{"compound": "gamma-lithium arsenate", "system": "(001) biaxial strain, ε = +0.75%", "lab value": "Li3AsO4 (Pnma): a = 10.76 Å (X-ray powder diffraction, on the paper's own axes); unstrained Li3AsO4 (orthorhombic, Pnma): density = 3.07 g/cm³", "method": "DFT (PBE)", "lattice constant a [Å]": 10.97, "lattice constant b [Å]": 6.390, "lattice constant c [Å]": 5.117, "density [g/cm³]": 2.957, "mean distance to the nearest neighbour [Å]": 1.817, "shortest distance from As to its first shell of neighbours [Å]": 1.721}
{"compound": "Ta3Co3Ge2Si", "space_group": "P-6", "method": "DFT (PBEsol)", "density of states at the Fermi level [states/eV per atom]": 0.752}